1. ordered Mg0.4Zn0.6O in R3m: LAK (remark: doubtful: it includes the strain energy of another functional's geometry) formation energy -2.25 eV/atom
2. 8H-zinc sulfide, +1.6% biaxial strain in the (0001) plane: HSE06@PBE calculated smallest direct gap 3.138 eV [experiment: unstrained ZnS (8H, P63mc): band gap 3.83 eV]
3. SmCo2Al3 in P6/mmm: GGA-PBEsol (remark: doubtful: the run may have ended in a false, metastable or unconverged electronic or spin state) density of states within about 0.2 eV of the Fermi level 2.488 states/eV per atom, spin polarisation near the Fermi level 73.54 %
4. GaAlAsP in Pmm2: GGA-PBEsol longest distance from P to its first shell of neighbours 2.380 Å
5. Cd4Hg2S3Se3 in P3m1: PET-OMat-S (machine-learned potential) formation energy -0.47 eV/atom
6. B1 gallium arsenide: PET-OMat-S (machine-learned potential) volume 19.5 Å³/atom [experiment: GaAs (F-43m): volume 22.59 Å³/atom (diffraction)]
7. Cs2ZnS2 in Ibam, +3% biaxial strain in the (001) plane: HSE06@PBE calculated band gap 3.88 eV
8. NaCl-type cesium fluoride: GW (G0W0@PBE) calculated band gap 8.07 eV [experiment: band gap 10.0 eV]
9. Pt2S2SeTe in C2/m, +0.5% uniaxial strain along [010]: r2SCAN+D3(BJ) density of states within about 0.4 eV of the Fermi level 0.182 states/eV per atom, energy relative to the unstrained cell 0.262 meV/atom, uniaxial stress, positive in tension 0.525 GPa
10. AlB2-type chromium diboride: GGA-PBEsol (remark: not the ground state) formation energy -0.37 eV/atom [experiment: formation enthalpy -130 kJ/mol (298 K)]
11. Cu3In5Sn3Sb in Amm2: PET-OMat-S (machine-learned potential) shear modulus (Hill average) 6.98 GPa, Young's modulus (Hill average) 19.96 GPa
12. PtCoSi2 in Pmc21: PET-OMat-S (machine-learned potential) shear modulus (Hill average) 82.73 GPa, Young's modulus (Hill average) 215.6 GPa
13. MnFeC2O6 in R-3, -1.5% biaxial strain in the (0001) plane: PET-OMat-S (machine-learned potential) volume 10.3 Å³/atom
14. MgZnSn2O6 in R3: GGA-PBE electron effective mass 0.24 m_e
15. La2Cu2ZnSn in Pc: PET-OMat-S (machine-learned potential) (remark: without LO-TO splitting) highest zone-center phonon 213 cm-1
16. Al8P2Bi3Sb3 in P3m1: MACE-MPA-0 (machine-learned potential) elastic constant C44 20.52 GPa, Poisson's ratio (Hill average) 0.336, longitudinal speed of sound in a polycrystal 4.247 km/s, transverse speed of sound in a polycrystal 2.112 km/s, elastic Debye temperature 230.7 K